Task: estimate the HISS result for SrMn2Sb2 (space group P-3m1) (+2% biaxial strain in the (0001) plane, other dimensions held) (remark: not the ground state; doubtful: it relaxed to a cell whose proportions differ from the given one's by over 8%).
Answer: theoretical energy gap 0.5 eV

Task: estimate the rev-vdW-DF2 result for ordered Ge₀.₅Si₀.₅C (space group P6̄m2, #187) (uniaxially strained by +0.5% along [11̄00]).
Answer: theoretical energy gap 1.4 eV

Task: estimate the LDA result for LaNi2Ge2 (space group I4/mmm).
Answer: theoretical energy gap 0.0 eV
Measurements on it find a band gap of 0 eV (a metal, no gap).

Task: estimate the DD-r2SCANH result for zinc-blende MgSe (space group F4̄3m, #216) (+1.2% (111) biaxial strain).
Answer: theoretical energy gap 4.4 eV
As measured, unstrained MgSe (zincblende, F-43m) has a band gap of 4.0 eV.

Task: estimate the HSE06 result for Ga2BAs2Sb (space group Imm2).
Answer: theoretical energy gap 1.3 eV

Q: What does vdW-DF2 give for Al₃NP₂ (space group Imm2, #44) (pressurized to 5 GPa)?
A: The theoretical energy gap is 0.9 eV.

Q: What does HSE06 give for Ca₂AgAl₇ (space group P4̄m2, #115) (fixed La₂AgAl₇ cell)?
A: The theoretical energy gap is 0.0 eV.

Task: estimate the HISS result for Zn₆HgSe₃Te₄ (space group R3m, #160) (fixed Cd₆HgSe₃Te₄ cell).
Answer: theoretical energy gap 0.6 eV

Task: estimate the HSE06 result for CdAl₂O₄ (space group P4̄2m, #111).
Answer: theoretical energy gap 4.1 eV

Q: What does HISS give for CaCe2ZrO6 (space group R-3) (remark: doubtful)?
A: The theoretical energy gap is 5.1 eV.

Task: estimate the PBEsol+SOC result for HgSbO₂I (space group P2₁/m, #11).
Answer: theoretical energy gap 1.4 eV

Q: What does PBEsol give for B7N5P2 (space group I-4m2) (at 20 GPa)?
A: The theoretical energy gap is 0.2 eV.